Calculated properties

compound  symmetry  system  method  remark  result  measured
LuHg  #221  using the LuAu cell parameters  GGA-PBE  -  DOS within ~0.2 eV of EF 0.697 states/eV per atom; average vF 5.112 10⁵ m/s; arithmetic mean of the Voigt and Reuss shear moduli 38.39 GPa; Young's modulus (Voigt–Reuss–Hill average) 103.4 GPa; second-order elastic constant C11 140.7 GPa; second-order elastic constant C12 98.99 GPa  -
wurtzite AlAs  -  -  GGA-PBE  without LO-TO splitting  highest Γ-point phonon frequency 349 cm-1  AlAs (zinc blende, F-43m): highest zone-centre phonon = 363 cm⁻¹ (Raman)